Computed values

Sn₄AlAg₃La₂ [P4̄m2] by PET-OMAD-S (machine-learned potential) → volume 23.8 Å³ per atom
ZnRh₃ [Imm2], +0.75% (100) biaxial strain by PET-MAD-S 1.6 (machine-learned potential) → volume 13.7 Å³ per atom
Nb₂TaTi₃GeSi₂ [Ima2] by PBEsol → volume 15.7 Å³ per atom
Mn₂HfAs₂ [I4/mmm], -1% (110) biaxial strain by PET-OMat-S (machine-learned potential) → volume 14.9 Å³ per atom
Zr₆C₃N [C2] by PET-OMAD-S (machine-learned potential) → volume 15.1 Å³ per atom
Cu4ZnCdGe2S2Se6 [Cm] by HSE06 → volume 21.9 Å³ per atom
V2CO [P63/mmc] by LDA → volume 8.8 Å³ per atom
CO₂ [Cmce], at 0.5 GPa by LDA → volume 11.2 Å³ per atom [experiment: CO2 (Pa-3) at ambient pressure: volume = 14.82 Å³/atom (150 K, diffraction)]
ordered Ta₀.₅Nb₀.₅N [Imm2], -3% (001) biaxial strain by PBEsol → volume 10.2 Å³ per atom
Ca₃SiO [Imma] by HSE06 → volume 20.9 Å³ per atom [experiment: Ca3SiO (Pnma): volume = 20.98 Å³/atom (diffraction)]
Ni₆Co₂FeMn₃ [Pmm2], -2% (001) biaxial strain by MEAM (force field) → volume 11.1 Å³ per atom
AlSrGeH [P3m1], +1% (101̄0) biaxial strain by SevenNet-0 (machine-learned potential) → volume 20.1 Å³ per atom
ZnRu₅Hf₄ [P4/mmm] by HSE06 → volume 16.2 Å³ per atom
TaCu₃S₃Te [R3m], -2% strain applied along the [11̄00] axis by PBEsol → volume 21.1 Å³ per atom
SnCuNiPd [Pmmm] by r2SCAN → volume 14.2 Å³ per atom
Cr3IrN [Pm-3m] by r2SCAN-L (remark: doubtful) → volume 11.1 Å³ per atom